First-principles data

[PET-OMat-S (machine-learned potential)] OsFe2B3 (R32) (remark: without LO-TO splitting): highest phonon wavenumber at q = 0 (without LO–TO splitting) = 667 cm⁻¹
[N12-SX] HfNi (R-3m): DOS within ~0.2 eV of EF = 0.487 states/eV per atom, ⟨vF⟩ = 5.926 10⁵ m/s
[HSE06] Li8Pt (I4/mmm) (remark: doubtful: it includes the strain energy of another functional's geometry): E_f = -0.20 eV atom⁻¹
[HSE06] In2Al2BP5 (Cm), +1.2% biaxial strain in the (010) plane: lattice parameter a = 12.78 Å, cell length b = 3.786 Å, c-axis length = 9.621 Å, density = 3.633 g/cm³, mean distance to the closest neighbouring atom = 2.264 Å, shortest bond length from B to its first coordination sphere = 1.999 Å
[MACE-MPA-0 (machine-learned potential)] SrZrTeO6 (P312) (remark: without LO-TO splitting): highest phonon wavenumber at q = 0 (without LO–TO splitting) = 654 cm⁻¹
[r2SCAN+rVV10] PtPd5As (P4/mmm): DOS within ~0.2 eV of EF = 0.612 states/eV per atom
[vdW-DF-cx] TlZnN3O6 (R3), with the lattice vectors of CdTlN3O6 (remark: doubtful): electron effective mass = 4.31 mₑ
[r²SCAN] Fe3Co2Pd (P-3m1): E_f = -0.09 eV atom⁻¹
[HSE06] ordered Hf0.5Ti2.5C2 (P3m1), under 4 GPa pressure: volume = 12.3 Å^3/atom
[HSE12] AlB3As4 (R3m), [1-100] axis strained uniaxially by +2%: calculated Eg^dir = 1.737 eV
[HSE06+D3(BJ)] Sn3VS7Se (P3m1), -3% equibiaxial strain in (0001), other strain components zero: maximum local spin moment = 1.146 μB
[HSE06] Mo13Zr3 (Amm2), with the lattice vectors of V3Mo13: DOS within ~0.4 eV of EF = 0.492 states/eV per atom
[rev-vdW-DF2] Mo3Se4Te2 (P3m1), under 2 GPa pressure: volume = 21.8 Å^3/atom
[GW (G0W0 from PBEsol)] 4H-GeC (P63mc), -4.5% uniaxial strain along [0001], other dimensions held: calculated Eg^dir = 3.643 eV
[r²SCAN] NiAs-type NbS (P63/mmc), +3% [1-100] uniaxial strain, lateral dimensions fixed: DOS within ~0.2 eV of EF = 0.666 states/eV per atom, ⟨vF⟩ = 5.322 10⁵ m/s, energy relative to the unstrained structure = 10.87 meV per atom, applied uniaxial stress (σ > 0 for tension) = 7.215 GPa
[r²SCAN] In2Ca (P63/mmc), +4.5% equibiaxial strain in (11-20), other strain components zero: DOS within ~0.2 eV of EF = 0.157 states/eV per atom, energy relative to the unstrained structure = 30.72 meV per atom, direction-averaged in-plane stress σip (positive for tension) = 3.636 GPa
[vdW-DF-C09] CdLi2SiS2Se2 (Cc), (001) in-plane biaxial strain of +1.5%: calculated Eg^dir = 1.861 eV
[r²SCAN] Al5Cu2Ni2Rh (P4mm), (001) in-plane biaxial strain of +1%: calculated band-gap energy = 0.00 eV
[HSE12] YIn2BiTe6 (Cm): calculated band-gap energy = 0.90 eV
[PET-OMat-S (machine-learned potential)] PbCo2Mn4Si (P-4m2) (remark: doubtful: it relaxed to a cell whose proportions differ from the given one's by over 8%): C44 = 100.2 GPa, isotropic Poisson ratio (VRH) = 0.234, aggregate compressional wave velocity VP = 4.173 km s⁻¹, S-wave velocity of the polycrystalline material = 2.459 km s⁻¹, Debye temperature ΘD from the average sound velocity = 347.4 K
[PBEsol] Hf3SnO2 (C2/m): Debye temperature ΘD from the average sound velocity = 334.2 K
[r²SCAN] H-type La2Si2O7, [010] axis strained uniaxially by +1.6%: lattice parameter a = 6.806 Å, cell length b = 6.984 Å, c-axis length = 12.48 Å, density = 5.034 g/cm³, mean distance to the closest neighbouring atom = 1.765 Å, shortest bond length from O to its first coordination sphere = 1.600 Å [experiment: La2Si2O7 (P-1): a = 6.811, b = 6.866, c = 12.502 Å (single crystal, single-crystal diffraction, on the paper's own axes); unstrained La2Si2O7 (monoclinic, P21/c): density = 4.85 g/cm³]
[SevenNet-0 (machine-learned potential)] ReTa2 (I4/mmm): volume = 17.2 Å^3/atom
[AK13] FeCaSrN2 (C2/m), [100] axis strained uniaxially by -2.25%: calculated band-gap energy = 0.83 eV